1. TiSn3S7Se (space group P3m1): PET-OMat-S+D3(BJ) (machine-learned potential) (remark: without LO-TO splitting) highest phonon wavenumber at q = 0 (without LO–TO splitting) 365 cm-1
2. gallium telluride (GaTe), nanosheet, -2.4% in-plane biaxial strain: MACE-MPA-0 (machine-learned potential) (remark: without LO-TO splitting) highest phonon wavenumber at q = 0 (without LO–TO splitting) 247 cm-1
3. YScAl2N4 (space group P2/m), -0.5% biaxial strain in the (001) plane: SevenNet-0 (machine-learned potential) (remark: without LO-TO splitting) highest phonon wavenumber at q = 0 (without LO–TO splitting) 730 cm-1
4. alpha-cristobalite silica (space group P4$_{1}$2$_{1}$2), under uniaxial strain of -0.5% in the [001] direction: non-SCC DFTB (tight binding) (remark: without LO-TO splitting) highest phonon wavenumber at q = 0 (without LO–TO splitting) 1177 cm-1; vs measured: unstrained SiO2 (P41212): highest zone-centre phonon = 1196 cm⁻¹ (powder, infrared spectroscopy)
5. Sn2PbSi (space group P-4m2): BLYP (remark: without LO-TO splitting) highest phonon wavenumber at q = 0 (without LO–TO splitting) 275 cm-1
6. LiCoAl2 (space group Fm-3m): MACE-MPA-0 (machine-learned potential) (remark: without LO-TO splitting) highest phonon wavenumber at q = 0 (without LO–TO splitting) 467 cm-1
7. N8 Pb3 Si3 (space group Pm): MACE-MPA-0+D3(BJ) (machine-learned potential) (remark: without LO-TO splitting) highest phonon wavenumber at q = 0 (without LO–TO splitting) 875 cm-1
8. thorium dioxide (ThO$_{2}$) (space group Fm$\bar{3}$m), +2% (001) biaxial strain, out-of-plane dimension fixed: r²SCAN (remark: without LO-TO splitting) highest phonon wavenumber at q = 0 (without LO–TO splitting) 443 cm-1; vs measured: unstrained ThO2 (Fm-3m): highest zone-centre phonon = 465.7 cm⁻¹ (Raman)
9. Al3 As2 Sb1 (space group I$\bar{4}$m2), at the lattice parameters of Ga$_{3}$As$_{2}$Sb: GGA-PBE (remark: without LO-TO splitting) highest phonon wavenumber at q = 0 (without LO–TO splitting) 355 cm-1
10. rutile hafnium oxide, (001) plane strained biaxially by +1.6%: GGA-PBEsol (remark: without LO-TO splitting) highest phonon wavenumber at q = 0 (without LO–TO splitting) 769 cm-1; vs measured: unstrained HfO2 (P21/c): highest zone-centre phonon = 773 cm⁻¹ (Raman scattering)
11. Cu3 Na1 O2 (space group R$\bar{3}$m): GGA-PBE (remark: doubtful; without LO-TO splitting) highest phonon wavenumber at q = 0 (without LO–TO splitting) 625 cm-1
12. Mg2Sb (space group Fm-3m): SevenNet-0 (machine-learned potential) (remark: without LO-TO splitting) highest phonon wavenumber at q = 0 (without LO–TO splitting) 198 cm-1
13. AuAg2In (space group Fm-3m): GGA-PBE (remark: without LO-TO splitting) highest phonon wavenumber at q = 0 (without LO–TO splitting) 126 cm-1
14. Al1 Ga1 Sb2 (space group P3m1), (11$\bar{2}$0) plane strained biaxially by -1%: MACE-MPA-0 (machine-learned potential) (remark: without LO-TO splitting) highest phonon wavenumber at q = 0 (without LO–TO splitting) 287 cm-1
15. As1 Ga1 In1 P1 (space group Pmm2): GGA-PBE (remark: without LO-TO splitting) highest phonon wavenumber at q = 0 (without LO–TO splitting) 306 cm-1
16. Be3 S3 Se1 Zn1 (space group R3m): r²SCAN (remark: without LO-TO splitting) highest phonon wavenumber at q = 0 (without LO–TO splitting) 620 cm-1
17. InGaN2 (space group P3m1), +2% biaxial strain in the (10-10) plane, other dimensions held: GFN1-xTB (tight binding) (remark: without LO-TO splitting) highest phonon wavenumber at q = 0 (without LO–TO splitting) 436 cm-1
18. Al2 N1 P1 (space group P3m1), -2.25% (10$\bar{1}$0) biaxial strain, out-of-plane dimension fixed: GGA-PBE (remark: without LO-TO splitting) highest phonon wavenumber at q = 0 (without LO–TO splitting) 669 cm-1
19. Ga1 In1 O3 (space group P6$_{3}$/mmc): GGA-PBE (remark: without LO-TO splitting) highest phonon wavenumber at q = 0 (without LO–TO splitting) 624 cm-1
20. vanadium carbide (VC) (space group P$\bar{6}$m2), +2% (0001) biaxial strain, out-of-plane dimension fixed: r²SCAN (remark: without LO-TO splitting) highest phonon wavenumber at q = 0 (without LO–TO splitting) 487 cm-1
21. Pb3 S2 Se1 (space group Immm), under uniaxial strain of -0.75% in the [100] direction: PET-MAD-S 1.6 (machine-learned potential) (remark: without LO-TO splitting) highest phonon wavenumber at q = 0 (without LO–TO splitting) 202 cm-1
22. Ru2GeSi (space group P4/mmm): r²SCAN (remark: without LO-TO splitting) highest phonon wavenumber at q = 0 (without LO–TO splitting) 278 cm-1
23. rock salt silver chloride: GGA-PBEsol (remark: without LO-TO splitting) highest phonon wavenumber at q = 0 (without LO–TO splitting) 121 cm-1; vs measured: highest zone-centre phonon = 119 cm⁻¹ (25 K, far-infrared reflection)
24. C3 V2 W1 (space group P$\bar{6}$2c): PET-OMAD-S (machine-learned potential) (remark: without LO-TO splitting) highest phonon wavenumber at q = 0 (without LO–TO splitting) 772 cm-1